Computed values

As2 Ga6 P1 Sb3 (space group Pm) by DFT-PBEsol → shear modulus (Hill average) 35.04 GPa, Young's modulus (Hill average) 88.02 GPa
C2 Hf1 Si1 (space group P6₃mc) by DFT-PBE → shear modulus (Hill average) 36.19 GPa, Young's modulus (Hill average) 101.1 GPa, elastic constant C11 249.4 GPa, elastic constant C12 124.8 GPa, elastic constant C13 92.36 GPa
wurtzite InN (space group P63mc) by GFN1-xTB (tight binding) → shear modulus (Hill average) 28.52 GPa, Young's modulus (Hill average) 76.13 GPa, elastic constant C11 118.7 GPa, elastic constant C12 57.09 GPa, elastic constant C13 52.35 GPa, elastic constant C33 131.1 GPa [measured: C12 104 GPa (wurtzite, 300 K); InN (P63mc): C11 225 GPa (film, grazing-incidence inelastic x-ray scattering), C13 108 GPa (film, grazing-incidence inelastic x-ray scattering), C33 265 GPa (film, grazing-incidence inelastic x-ray scattering)]
Ba1 Ca1 O6 Zr2 (space group P4/mmm) by DFT-PBEsol → shear modulus (Hill average) 78.24 GPa, Young's modulus (Hill average) 202.4 GPa, elastic constant C11 331.6 GPa, elastic constant C12 83.64 GPa, elastic constant C13 76.26 GPa
BaSrZr2O6 (space group Fm-3m), on the lattice of BaSrTi2O6 by MACE-MPA-0 (machine-learned potential) → shear modulus (Hill average) 133.7 GPa, Young's modulus (Hill average) 350.4 GPa, elastic constant C11 603.5 GPa, elastic constant C12 160.7 GPa, elastic constant C44 94.21 GPa, Poisson's ratio (Hill average) 0.310
cinnabar mercury telluride by SevenNet-0 (machine-learned potential) → shear modulus (Hill average) 7.60 GPa, Young's modulus (Hill average) 20.54 GPa, elastic constant C11 29.13 GPa, elastic constant C12 15.04 GPa, elastic constant C13 20.97 GPa, elastic constant C33 43.69 GPa [measured: HgTe (F-43m): shear modulus 14.6 GPa (290 K, Hill average from single-crystal stiffnesses), Young's modulus 39.4 GPa (290 K, Hill average from single-crystal stiffnesses)]
Co1 Ir1 Pt2 Si8 (space group R3m) by PET-OMat-S (machine-learned potential) → shear modulus (Hill average) 30.53 GPa, Young's modulus (Hill average) 85.86 GPa, elastic constant C11 199.9 GPa, elastic constant C12 114.6 GPa, elastic constant C13 135.5 GPa, elastic constant C33 208.5 GPa
Ag1 As1 Sr1 (space group P6₃/mmc) by MACE-MPA-0 (machine-learned potential) → shear modulus (Hill average) 29.93 GPa, Young's modulus (Hill average) 74.44 GPa, elastic constant C11 112.7 GPa, elastic constant C12 41.10 GPa, elastic constant C13 25.47 GPa, elastic constant C33 56.93 GPa
SnGe7 (space group P-43m), on the lattice of SnSi7 by PET-OMAD-S (machine-learned potential) → shear modulus (Hill average) 32.61 GPa, Young's modulus (Hill average) 88.32 GPa, elastic constant C11 130.2 GPa, elastic constant C12 86.17 GPa, elastic constant C44 42.44 GPa, Poisson's ratio (Hill average) 0.354
sodium hexafluoroarsenate (NaAsF₆) (space group Fm-3m), in the unit cell of NaSbF₆ by PET-OMAD-S (machine-learned potential) → shear modulus (Hill average) 5.39 GPa, Young's modulus (Hill average) 13.74 GPa, elastic constant C11 20.46 GPa, elastic constant C12 4.94 GPa, elastic constant C44 4.21 GPa, Poisson's ratio (Hill average) 0.274
Al2 As2 Ga3 N3 (space group R3m) by MACE-MPA-0 (machine-learned potential) → shear modulus (Hill average) 31.30 GPa, Young's modulus (Hill average) 84.41 GPa, elastic constant C11 125.6 GPa, elastic constant C12 56.03 GPa, elastic constant C13 77.37 GPa, elastic constant C33 190.2 GPa
C1 N3 V4 (space group Pm-3m) by SevenNet-l3i5 (machine-learned potential) → shear modulus (Hill average) 67.42 GPa, Young's modulus (Hill average) 188.9 GPa, elastic constant C11 560.0 GPa, elastic constant C12 194.8 GPa, elastic constant C44 29.36 GPa, Poisson's ratio (Hill average) 0.401
Fe1 Ni2 Pt1 (space group P4mm) by MACE-MPA-0 (machine-learned potential) → shear modulus (Hill average) 92.39 GPa, Young's modulus (Hill average) 241.9 GPa, elastic constant C11 356.1 GPa, elastic constant C12 107.2 GPa, elastic constant C13 174.7 GPa, elastic constant C33 274.2 GPa
H1 Mo1 Zr1 (space group Amm2) by PET-OMat-S (machine-learned potential) → shear modulus (Hill average) 58.04 GPa, Young's modulus (Hill average) 154.2 GPa, Poisson's ratio (Hill average) 0.328, longitudinal speed of sound in a polycrystal 5.412 km/s, transverse speed of sound in a polycrystal 2.738 km/s, elastic Debye temperature 384.2 K
Pd1 Pt3 Se3 Te1 (space group Pm) by DFT-PBEsol → shear modulus (Hill average) 17.74 GPa, Young's modulus (Hill average) 50.36 GPa
Cd1 Te2 Zn1 (space group P3m1) by DFT-PBE → shear modulus (Hill average) 15.21 GPa, Young's modulus (Hill average) 40.27 GPa, elastic constant C11 57.09 GPa, elastic constant C12 30.50 GPa, elastic constant C13 23.36 GPa
In3GaSe2S2 (space group P3m1) by PET-OMat-S+D3(BJ) (machine-learned potential) → shear modulus (Hill average) 14.34 GPa, Young's modulus (Hill average) 36.87 GPa, elastic constant C11 68.08 GPa, elastic constant C12 24.02 GPa, elastic constant C13 12.39 GPa, elastic constant C33 38.34 GPa
Mg4Sb2O (space group I4/mmm) by SevenNet-l3i5 (machine-learned potential) → shear modulus (Hill average) 22.23 GPa, Young's modulus (Hill average) 59.95 GPa, elastic constant C11 101.0 GPa, elastic constant C12 45.65 GPa, elastic constant C13 51.45 GPa, elastic constant C33 92.92 GPa
Mg1 S2 Sn1 (space group I4mm) by MACE-MPA-0+D3(BJ) (machine-learned potential) → shear modulus (Hill average) 21.30 GPa, Young's modulus (Hill average) 57.09 GPa, Poisson's ratio (Hill average) 0.340
r-BN (space group R3m) by GFN1-xTB (tight binding) → shear modulus (Hill average) 78.97 GPa, Young's modulus (Hill average) 195.9 GPa, elastic constant C11 838.5 GPa, elastic constant C12 238.8 GPa, elastic constant C13 1.16 GPa [measured: BN (cubic, F-43m): shear modulus 409 GPa (isotropic average); BN (hexagonal, P63/mmc): Young's modulus 85.495 GPa (ceramic, 298 K, hot-pressed, parallel to pressing)]
wurtzite InAs (space group P63mc) by SevenNet-l3i5+D3(BJ) (machine-learned potential) → shear modulus (Hill average) 20.82 GPa, Young's modulus (Hill average) 55.35 GPa, elastic constant C11 83.65 GPa, elastic constant C12 41.42 GPa, elastic constant C13 37.13 GPa, elastic constant C33 87.15 GPa [measured: InAs (F-43m): shear modulus 28 GPa, Young's modulus 74 GPa]
Hf2SiGeO8 (space group I-4) by MACE-MPA-0+D3(BJ) (machine-learned potential) → shear modulus (Hill average) 101.8 GPa, Young's modulus (Hill average) 266.6 GPa, elastic constant C11 422.4 GPa, elastic constant C12 172.8 GPa, elastic constant C13 146.9 GPa, elastic constant C33 340.5 GPa
Ag2ZrWO6 (space group R-3) by PET-MAD-S 1.6 (machine-learned potential) → shear modulus (Hill average) 71.71 GPa, Young's modulus (Hill average) 188.3 GPa, Poisson's ratio (Hill average) 0.313, longitudinal speed of sound in a polycrystal 5.775 km/s, transverse speed of sound in a polycrystal 3.011 km/s, elastic Debye temperature 434.3 K
palladium monosilicide (PdSi) (space group P6₃/mmc) by PET-OMAD-S (machine-learned potential) → shear modulus (Hill average) 39.55 GPa, Young's modulus (Hill average) 109.5 GPa, energy relative to the P213 structure 17.00 meV/atom, Poisson's ratio (Hill average) 0.385
As2 In3 P1 (space group I-4m2) by SevenNet-l3i5 (machine-learned potential) → shear modulus (Hill average) 24.89 GPa, Young's modulus (Hill average) 64.07 GPa, elastic constant C11 85.16 GPa, elastic constant C12 25.90 GPa, elastic constant C13 37.70 GPa, elastic constant C33 78.52 GPa
Cd6 S3 Se2 Te1 (space group P3m1) by Stillinger-Weber (force field) → shear modulus (Hill average) 32.18 GPa, Young's modulus (Hill average) 80.74 GPa, elastic constant C11 98.36 GPa, elastic constant C12 34.09 GPa, elastic constant C13 30.77 GPa, elastic constant C33 105.5 GPa
cadmium thioaluminate (CdAl₂S₄) (space group Fd-3m), in the unit cell of ZnAl₂S₄ by SevenNet-0 (machine-learned potential) → shear modulus (Hill average) 20.13 GPa, Young's modulus (Hill average) 56.89 GPa, elastic constant C11 117.7 GPa, elastic constant C12 104.2 GPa, elastic constant C44 40.22 GPa
Ga1 In3 N4 (space group Amm2) by DFT-PBEsol (remark: doubtful) → shear modulus (Hill average) 59.26 GPa, Young's modulus (Hill average) 156.4 GPa, Poisson's ratio (Hill average) 0.319, Vickers hardness (empirical estimate) 8.948 GPa, longitudinal speed of sound in a polycrystal 5.743 km/s, transverse speed of sound in a polycrystal 2.959 km/s
Cd1 Hg4 S5 (space group R3m) by SevenNet-0 (machine-learned potential) → shear modulus (Hill average) 8.74 GPa, Young's modulus (Hill average) 24.66 GPa, elastic constant C11 61.30 GPa, elastic constant C12 39.87 GPa, elastic constant C13 35.43 GPa, elastic constant C33 69.46 GPa
C5 Nb3 Ti1 W1 (space group R3m) by PET-MAD-S 1.6 (machine-learned potential) → shear modulus (Hill average) 149.7 GPa, Young's modulus (Hill average) 377.8 GPa, elastic constant C11 451.1 GPa, elastic constant C12 151.0 GPa, elastic constant C13 190.1 GPa, elastic constant C33 412.6 GPa
C1 Cd1 Ge1 S1 (space group Pmm2) by PET-MAD-S 1.6 (machine-learned potential) → shear modulus (Hill average) 38.60 GPa, Young's modulus (Hill average) 101.6 GPa, Poisson's ratio (Hill average) 0.316, longitudinal speed of sound in a polycrystal 5.199 km/s, transverse speed of sound in a polycrystal 2.696 km/s, elastic Debye temperature 343.4 K
wurtzite aluminum antimonide by DFT (LDA) → shear modulus (Hill average) 29.83 GPa, Young's modulus (Hill average) 76.11 GPa, elastic constant C11 100.6 GPa, elastic constant C12 39.11 GPa, elastic constant C13 28.31 GPa [measured: AlSb (F-43m): shear modulus 32.5 GPa (isotropic average); AlSb (zincblende, F-43m): Young's modulus 79.4 GPa (isotropic polycrystal average)]